Calculated properties

At the PET-MAD-S 1.6 (machine-learned potential) level, K₂PbSnGeTe₄ (Cm) shows a G_VRH of 10.76 GPa, an E_Hill of 27.35 GPa, a polycrystalline Poisson's ratio ν (Hill average) of 0.271, a longitudinal wave velocity of the polycrystalline aggregate of 2.565 km/s, an aggregate shear-wave velocity V_S of 1.438 km/s and a Debye temperature from elastic constants of 145.7 K.
According to PET-OMat-S (machine-learned potential), Co₃RuAg₆Cu₆ (Pm) (-0.5% uniaxial strain along [100]) has a strain energy per atom of 0.141 meV atom⁻¹ and a uniaxial normal stress (compression negative) of -0.615 GPa.
According to optB88-vdW, SrAuGa₆ (P4/mmm) has a formation energy of -0.4 eV/atom.
At the r²SCAN level, orthorhombic distrontium germanide (on the lattice of Sr2Si) shows a mean nearest-neighbour distance of 3.203 angstrom and a ⟨d_NN⟩ (Ge site, 9-fold coordination) of 3.407 angstrom.
At the optB88-vdW level, Ag2TeI6 (R-3) shows a bulk elastic modulus of 18 GPa.
According to LDA, Hf₂FeAl (P4/mmm) has a net magnetic moment μ of 0.2 Bohr magnetons per atom.
At the HSE06 level, niobium carbide (NbC) (F4̄3m) shows a bulk elastic modulus of 226 GPa. Measurements on NbC (Fm-3m) find a bulk modulus of 320 GPa (298 K, isothermal).
At the LDA level, strontium orthogermanate (Sr₂GeO₄) (I4/mmm) (remark: doubtful: it includes the strain energy of another functional's geometry) shows a formation energy of -2.8 eV/atom.
At the r2SCAN+rVV10 level, Sr2TeBr2 (R-3m) shows a formation energy of -2.3 eV/atom.
At the GGA-PBEsol level, LaHg₂Zn (Fm3̄m) shows a longitudinal wave velocity of the polycrystalline aggregate of 2.728 km/s, an aggregate shear-wave velocity V_S of 0.906 km/s and a Debye temperature from elastic constants of 107.7 K.
At the SevenNet-0 (machine-learned potential) level, TiPdSi (P4/nmm) shows a formation energy of -0.6 eV/atom.
At the HSE06 level, PbSb2O6-type nickel antimonate shows a largest single-site spin moment (m_max) of 1.775 μ_B. Experimentally, NiSb2O6 (P42/mnm) has an ordered moment of 1.6 μB (for Ni, 1.5 K, neutron powder diffraction).